r2SCAN meta-GGA gives PdI2O6 in Pbca, #61 an E_f of -0.30 eV per atom.

LAK predicts that BeAl6O10 in P21/c has an E_f of -3.24 eV per atom. Experimentally, BeAl6O10 (phase not stated) has a formation enthalpy of -1344.9 kcal/mol (298 K).

r2SCAN+D4 gives Gd2CuO4 in I4/mmm an E_f of -2.92 eV per atom.

r2SCAN+rVV10 gives orthorhombic AlYO3 an E_f of -3.71 eV per atom. In the lab, it shows a formation enthalpy of -1813.4 kJ/mol (perovskite, 298 K).

HSEsol gives MnCsBr3 in P63/mmc, #194 an E_f of -1.63 eV per atom.

HSE06 hybrid DFT gives Bi2Ba3TeO9 in P-3c1, #165 an E_f of -1.92 eV per atom.

r2SCAN+D3 predicts that Ga2BaSi2O8 in C2/c, #15 has an E_f of -2.80 eV per atom.

MS2 predicts that Ga3SmK3B12S12I in P6322, #182 has an E_f of -0.88 eV per atom.

DFT (PBEsol) gives Sn2RbBr5 in I4/mcm, #140 an E_f of -1.04 eV per atom.

revPBE predicts that NaBH4 in P42/nmc has an E_f of -0.29 eV per atom. In experiments on NaBH4 (Fm-3m), the formation enthalpy is -45.63 kcal/mol (298 K).

revPBE gives Tl2TeI6 in P21/c, #14 (remark: it relaxed far from the starting structure) an E_f of -0.41 eV per atom.

rev-vdW-DF2 predicts that Sc5Si3 in P63/mcm, #193 has an E_f of -0.79 eV per atom. In the lab, it shows a formation enthalpy of -0.9316 eV/atom (solute-solvent drop calorimetry at 1473 K).

PBE+D3 predicts that B1 BaSe has an E_f of -2.11 eV per atom. Experiment gives it a formation enthalpy of -89 kcal/mol, or -1.93 eV/atom (298.15 K).

vdW-DF3-opt2 predicts that LuLa3Se6 in Pnnm, #58 has an E_f of -2.04 eV per atom.

vdW-DF3-opt2 predicts that AuHf2 in I4/mmm, #139 has an E_f of -0.46 eV per atom.

DFT (PBEsol) gives zinc-blende AlSb an E_f of -0.12 eV per atom. When AlSb (F-43m) is measured, the formation enthalpy is -50.2 kJ/mol, or -0.26 eV/atom (cubic, 298 K).